DFT results

According to TPSS, ordered Si2.5Ge0.5C2 [P3m1] has a theoretical band gap of 0.00 eV.
At the GW (G0W0 from PBE) level, LiAsO2 [R-3m] (in the LiSbO2 lattice) shows a theoretical band gap of 1.04 eV.
According to PBE+D3, Te-I (remark: doubtful: the gap is so narrow that the bands may be crossed or inverted) has a theoretical band gap of 0.10 eV. In the lab, Te (P3121) shows a band gap of 0.34 eV (at 10 K, by optical absorption, on a single crystal).
According to PBE+D3(BJ), ordered MoSe1.5Te0.5 [P3m1] (biaxially strained by +1.5% in the (0001) plane, cell otherwise fixed) has a theoretical band gap of 0.55 eV. When MoSe1.5Te0.5 (alloy, P63/mmc) is measured, the optical gap is 1.42 eV (1 layer, photoluminescence peak).
According to HSE06 hybrid DFT, Ga3Al2N5 [R3m] has a theoretical band gap of 3.64 eV. In experiments on Al0.4Ga0.6N (alloy, wurtzite, P63mc), the band gap is 4.22 eV (film, 295 K, optical transmission).
According to DFT-LDA, ordered InP0.5As0.5 [P-4m2] (remark: doubtful: the gap is so narrow that the bands may be crossed or inverted) has a theoretical band gap of 0.10 eV.
At the r2SCAN meta-GGA level, a two-dimensional structure of CuNiO4 (under an in-plane biaxial strain of +3%) (remark: doubtful: the gap is so narrow that the bands may be crossed or inverted) shows a theoretical band gap of 0.10 eV.
At the HSEsol level, Ti2N2O [Cmc21] shows a theoretical band gap of 3.12 eV.
At the HSE06 hybrid DFT level, GeBi2As2I2 [R-3m] shows a theoretical band gap of 0.45 eV.
At the DFT-LDA level, Pb3GeS4 [P4/mmm] shows a theoretical band gap of 0.00 eV.
At the HSE06@PBE level, o-HfO2 [Pca21] (+2% strain along [100], no Poisson relaxation) shows a theoretical band gap of 6.28 eV. Measurements on unstrained HfO2 (phase not stated) find a band gap of 5.68 eV.
At the DFT (PBEsol) level, In2GaAlSe6 [R3] (+0.75% uniaxial strain along [0001]) shows a theoretical band gap of 0.00 eV.